DFT results

compound	space group	system	measured	functional	remark	result
Sr-Ti-Pt-Ga compound SrTiPt2Ga2	Imm2	external pressure of 1 GPa	-	GGA-PBE	-	volume 20 Å³/atom
Fe-Co-Ni compound Fe5Co4Ni	Cmmm	(001)-plane biaxial strain: +2.4%, cell clamped out of plane	-	RPBE	-	density of states within about 0.2 eV of the Fermi level 0.894 states/eV per atom; spin polarisation near the Fermi level -67.69 %; largest spin moment on one atom 2.836 μB
Ag4CuAl5	P-6m2	at 3 GPa	-	PET-OMat-S (machine-learned potential)	-	volume 16 Å³/atom
CsPbI3	Pm-3m	at 2 GPa	-	HSE	-	computed smallest direct gap 1.018 eV
B2 CuPd	-	-	-	GGA-PBEsol	-	mean Fermi velocity 3.709 10⁵ m/s
antiperovskite Sc3InN	-	under biaxial strain of -1.5% in the (001) plane	-	GGA-PBEsol	-	lowest optical phonon at the zone centre (negative if imaginary) 156.3 cm⁻¹
WSeTe	-	nanosheet, ε_biax = -1.2% in plane	-	PET-MAD-S 1.6 (machine-learned potential)	-	energy relative to the unstrained cell 2.598 meV/atom; mean in-plane stress, positive in tension -1.052 N/m
Ga2BiCl	P-6m2	-	-	r²SCAN+rVV10	doubtful: it includes the strain energy of another functional's geometry	formation energy -0.2 eV/atom
copper zinc indium antimonide (CuZnInSb2)	Pmmm	-	-	r²SCAN	-	volume 23 Å³/atom
copper cadmium phosphide (Cu2Cd3P10)	R3m	uniaxially strained by -0.5% along [1-100]	-	GGA-PBEsol	-	volume 19 Å³/atom
beryllium magnesium oxide (BeMgO2)	P3m1	-	-	GGA-PBE	-	formation energy -2.5 eV/atom
HfPtS2Se2	Pm	uniaxially strained by -2% along [010]	-	HSE06@PBE	-	computed smallest direct gap 1.166 eV
rutile nickel difluoride	P42/mnm	-	-	GGA-PBE	doubtful; without LO-TO splitting	highest zone-center phonon 402 cm-1
hafnium titanium oxide (HfTi3O8)	P-4m2	-	-	GFN1-xTB (tight binding)	-	volume 11 Å³/atom
WMo3	Cmmm	-	-	DFT-LDA	-	formation energy 0.0 eV/atom
indium bismuth antimonide (InBiSb2)	P-4m2	fixed InAuSb2 cell	-	GGA-PBEsol	-	mean distance to the nearest neighbour 2.695 Å; mean distance from the Bi site to its 4 nearest neighbours 2.828 Å
copper monoselenide	P4/nmm	-	CuSe (hexagonal CuSe, P63/mmc): highest zone-centre phonon 262 cm⁻¹ (powder, micro-Raman spectroscopy)	DFT-LDA	without LO-TO splitting	highest zone-center phonon 246 cm-1
Mn2Co2N	Cmmm	-	-	GGA-PBE	doubtful	formation energy -0.1 eV/atom
rock-salt yttrium monophosphide	Fm-3m	-	a = 5.661 Å (NaCl type), density 4.388 g/cm³ (X-ray)	GGA-PBE	-	lattice constant a 5.669 Å; density 4.372 g/cm³; mean distance to the nearest neighbour 2.834 Å
rock-salt lead(II) telluride	Fm-3m	under biaxial strain of +2% in the (001) plane	unstrained PbTe (Fm-3m): volume 33.90 Å³/atom (diffraction)	SevenNet-0 (machine-learned potential)	-	volume 37 Å³/atom
SrCaAl4Si4	P2/m	-	-	MACE-MPA-0 (machine-learned potential)	-	volume 22 Å³/atom
In3Ga2AlP6	Cm	-	-	r²SCAN	-	mean distance from the P site to its 4 nearest neighbours 2.463 Å
hafnium tungsten molybdenum nitride (HfW2MoN4)	P-3m1	-	-	r²SCAN	-	lattice constant a 2.884 Å; lattice constant c 11.60 Å; density 13.87 g/cm³; mean distance to the nearest neighbour 2.198 Å; shortest distance from Hf to its first shell of neighbours 2.261 Å; longest distance from Hf to its first shell of neighbours 2.261 Å
BaSnHfZrO6	I-4	-	-	r²SCAN	-	formation energy -3.2 eV/atom